{"compound": "Ge2Si", "space_group": "C2/m", "system": "under +0.5% of biaxial strain in the (001) plane ({311} on the underlying cubic axes)", "method": "HSEsol", "calculated largest energy gap near the Fermi level [eV]": 1.153, "calculated gap between the highest occupied and lowest unoccupied levels [eV]": 1.153}
{"compound": "InGa3AlP2As3", "space_group": "Cm, monoclinic", "method": "DFT-PBEsol", "hole effective mass (harmonic mean over directions) [m0]": 0.146, "mixing energy relative to In4AlP2As3 and Ga4AlP2As3 in the Cm structure [meV atom⁻¹]": 5.899}
{"compound": "HfN", "space_group": "P63/mmc", "system": "(10-10) surface, 5.5 Å film", "method": "DFT-PBEsol", "remark": "doubtful", "density of states N(E) averaged over approximately EF ± 0.2 eV [states/eV per atom]": 0.332}
{"compound": "SnPb2GeSe4", "space_group": "P4/mmm, tetragonal", "method": "DFT-PBEsol", "remark": "doubtful: the cell and its end members may not have kept one structure", "mixing energy relative to SnPb3Se4 and SnGe3Se4 in the Pm-3m structure [meV atom⁻¹]": 35.50}
{"compound": "KCrSbAsS7", "space_group": "P1, triclinic", "method": "DFT-PBEsol", "remark": "doubtful: the cell and its end members may not have kept one structure", "mixing energy relative to KCrAs2S7 and KCrSb2S7 in the C2 structure [meV atom⁻¹]": -13.62}
{"compound": "Ge2SiN4", "space_group": "Cc, monoclinic", "system": "neutral native N interstitial, 28 atoms/cell", "method": "mBJ", "total magnetization of the cell [Bohr magnetons]": 1, "maximum spin magnetic moment on a single atom [Bohr magnetons]": 0.428}
{"compound": "CoAl", "space_group": "P6_3/mmc, hexagonal", "system": "(10-10) facet, 7.0 Å thick film", "method": "DFT-PBEsol", "remark": "doubtful: the cells may differ in a second way, such as a distortion that only some of them made, so their differences needn't come from the stated change", "average nearest-neighbor distance ⟨dNN⟩ [Å]": 2.380, "separation of the film's two opposite outermost atomic planes [Å]": 5.134, "closest atom–atom distance [Å]": 2.344}
{"compound": "CaZnF4", "space_group": "Cmmm, orthorhombic", "system": "(010) facet, 10.6 Å thick film", "method": "vdW-DF-cx", "E_vac − E_VBM [eV]": 7.69}
{"compound": "LiCoF4", "space_group": "P2_1/c, monoclinic", "system": "(010) facet, 9.6 Å thick film", "method": "DFT-PBE", "remark": "not the ground state", "CBM depth below vacuum [eV]": 7.81}
{"compound": "SnS2", "space_group": "Fd-3m, cubic", "system": "(001) facet, 5.3 Å thick film", "method": "DFT-r2SCAN", "CBM depth below vacuum [eV]": 4.54, "expt.": "SnS2 (2H polytype, hexagonal layered, P-3m1): electron affinity = 4.16 eV (single crystal, (001) face, 300 K, IPES and XPS secondary electron cut-off)"}
{"compound": "Cd2AsCl", "space_group": "R3m, rhombohedral", "method": "PET-MAD-S 1.6 (machine-learned potential)", "remark": "without LO-TO splitting", "highest phonon wavenumber at q = 0 (without LO–TO splitting) [cm^-1]": 226}
{"compound": "MoW2O9", "space_group": "P-3m1", "method": "MACE-MPA-0 (machine-learned potential)", "remark": "doubtful: the cell and its end members may not have kept one structure", "mixing energy relative to WO3 and MoO3 in the Pm-3m structure [meV atom⁻¹]": 0.109}
{"compound": "SnGeSi2O8", "space_group": "Cmm2", "system": "neutral O vacancy (next to 1 Ge, 1 O, 1 Si and 1 Sn), 24-atom cell, from the pure elements", "method": "MACE-MPA-0 (machine-learned potential)", "formation energy E_f [eV]": 3.95}
{"compound": "MgSiO3", "space_group": "R3c, rhombohedral", "system": "(11-20) facet, 7.3 Å thick film", "method": "DFT-PBE", "average nearest-neighbor distance ⟨dNN⟩ [Å]": 1.732, "separation of the film's two opposite outermost atomic planes [Å]": 6.904, "closest atom–atom distance [Å]": 1.607}
{"compound": "Al2InGaO6", "space_group": "P-3m1, trigonal", "method": "revPBE", "calculated VBM–CBM gap [eV]": 2.98}
{"compound": "Cd2Zn8Te3S3Se4", "space_group": "Pm, monoclinic", "method": "DFT-r2SCAN", "calculated VBM–CBM gap [eV]": 1.24}
{"compound": "PtZnSn2", "space_group": "P-3m1, trigonal", "method": "PET-MAD-S 1.6 (machine-learned potential)", "remark": "without LO-TO splitting", "highest phonon wavenumber at q = 0 (without LO–TO splitting) [cm^-1]": 217}
{"compound": "orthorhombic InS", "system": "(001) facet, 3.9 Å thick film", "method": "DFT-PBEsol", "average nearest-neighbor distance ⟨dNN⟩ [Å]": 2.520, "separation of the film's two opposite outermost atomic planes [Å]": 2.933, "closest atom–atom distance [Å]": 2.520}
{"compound": "Bi3TeSe2", "space_group": "P3m1", "method": "MACE-MPA-0+D3(BJ) (machine-learned potential)", "single-crystal elastic constant C44 [GPa]": 23.84, "νH": 0.310}
{"compound": "ScAlN2", "space_group": "P4/mmm, tetragonal", "system": "(110) facet, 6.4 Å thick film", "method": "HSEsol", "E_vac − E_VBM [eV]": 4.31}
{"compound": "MoSSe", "space_group": "Cm, monoclinic", "system": "Cr substitutional on Mo (next to 2 S and 4 Se), on 1 of 8 sublattice sites", "method": "PBE+D3(BJ)", "remark": "doubtful", "lattice parameter a [Å]": 25.47, "unit-cell parameter b [Å]": 3.200, "lattice parameter c [Å]": 5.537, "average nearest-neighbor distance at the 6-coordinate dopant site [Å]": 2.402, "ΔV/V (per-atom volumes) [%]": -0.968}
{"compound": "yuanjiangite (AuSn)", "method": "BLYP", "density of states N(E) averaged over approximately EF ± 0.4 eV [states/eV per atom]": 0.343}
{"compound": "Y3Hf3CoHg2", "space_group": "Amm2, orthorhombic", "system": "neutral Y antisite on the Hg site, 27-site supercell, all Δμ = 0 relative to the elemental phases", "method": "DFT-r2SCAN", "remark": "doubtful: it includes the strain energy of another functional's geometry", "formation energy E_f [eV]": 1.54}
{"compound": "scheelite-type NaReO4", "system": "N substitutional on O, 12.5% N substitution", "method": "PBE+rVV10L", "calculated largest energy gap near the Fermi level [eV]": 2.274, "calculated gap between the highest occupied and lowest unoccupied levels [eV]": 0.277}
{"compound": "Li2MnCoAs2", "space_group": "P-4m2", "system": "(001) surface, 6.2 Å film", "method": "MACE-MPA-0 (machine-learned potential)", "surface energy per unit area [J/m²]": 0.32}
{"compound": "L12 TaIr3", "space_group": "Pm-3m", "method": "DFT-r2SCAN", "density of states N(E) averaged over approximately EF ± 0.4 eV [states/eV per atom]": 0.355}
{"compound": "ZnAl4HfN6", "space_group": "Cm, monoclinic", "system": "O substitutional on N (site 3 of 4), 5.56% O substitution", "method": "DFT-PBEsol", "lattice parameter a [Å]": 5.607, "unit-cell parameter b [Å]": 9.647, "lattice parameter c [Å]": 5.029, "average nearest-neighbor distance at the 4-coordinate dopant site [Å]": 2.133, "ΔV/V (per-atom volumes) [%]": 0.164}
{"compound": "WTiSiGe", "space_group": "Pmm2, orthorhombic", "system": "Ta substitutional on W, on 1 of 8 sublattice sites", "method": "rev-vdW-DF2", "remark": "doubtful: it includes the strain energy of another functional's geometry", "energy of substitution [eV]": -0.59}
{"compound": "FeTaO4", "space_group": "P2_1/c, monoclinic", "system": "neutral native O interstitial, 36-site supercell, all Δμ = 0 relative to the elemental phases", "method": "WC", "remark": "doubtful: it includes the strain energy of another functional's geometry", "formation energy E_f [eV]": 1.09}
{"compound": "C49 TiSi2", "system": "(001) facet, 8.9 Å thick film", "method": "DFT-PBEsol", "average nearest-neighbor distance ⟨dNN⟩ [Å]": 2.464, "separation of the film's two opposite outermost atomic planes [Å]": 7.334, "closest atom–atom distance [Å]": 2.366}
{"compound": "In3GaP4", "space_group": "Amm2", "method": "MACE-MPA-0+D3(BJ) (machine-learned potential)", "Debye temperature derived from elastic moduli [K]": 303.0}
{"compound": "Pt6NiPdSi8", "space_group": "Cm, monoclinic", "method": "RPBE", "density of states N(E) averaged over approximately EF ± 0.4 eV [states/eV per atom]": 0.254}